Simulation summary

CrK₂PN₄ (I4̄, #82) / DFT (r2SCAN) / states at the Fermi level: 0.075 per eV per atom
Ga₂Nb₃HfC₂ (P3m1, #156) / DFT (r2SCAN) / field gradient Vzz (Hf): 10.9 ×10²¹ V/m² / field gradient's asymmetry (Hf): 0.00 / quadrupole coupling size (Hf): 888 MHz / highest NQR line (Hf): 190 MHz
SnYF₇ (P2₁, #4) / DFT (r2SCAN) / volume: 15 Å³/atom; vs experiment: volume = 14.43 Å³/atom (293 K, diffraction)
Ga (C2/m) / DFT (r2SCAN) / width of hyperbolic range: 0.00 eV / mean interband ε2 from 800 to 2500 nm: 47
Zr3NbPd2 (P4/mmm) / DFT (r2SCAN) / interband ε2 (3 eV): 11 / interband ε2 (5 eV): 11
Fr₂SeBr₆ (Fm3̄m, #225) / r2SCAN+rVV10 / energy above hull: 0.0 meV/atom / density: 5.29 g/cm³ / formation energy with spin-orbit coupling: -1.080 eV/atom
C13H13ClN2OS (P-1) / hybrid DFT (HSE06) / calculated band gap: 3.5 eV
Au₄ZrMg₅ (P4/mmm, #123) / DFT (r2SCAN) / sizes of spin moments (with spin-orbit coupling, Zr): 0.51 μB
ThBa₂S₆ (P4₂/nmc, #137) / r2SCAN+rVV10 / band centre from the valence band top (filled shells, S 3p): -2.37 eV
C₄H₁₄Cl₂N₂O₆Zn (C2/c, #15) / r2SCAN+rVV10 shifted to the HSE06 gap / refractive index at 589 nm (at 9° from c): 1.57 / refractive index at 589 nm (along b): 1.62 / refractive index at 589 nm (nearly perpendicular to the bc plane): 1.70
Ba₂GeN₂ (Cmce, #64) / DFT (r2SCAN) / formation energy: -0.7 eV/atom
MnGeS₃O₁₂ (R3c, #161) / hybrid DFT (HSE06) / calculated band gap: 3.7 eV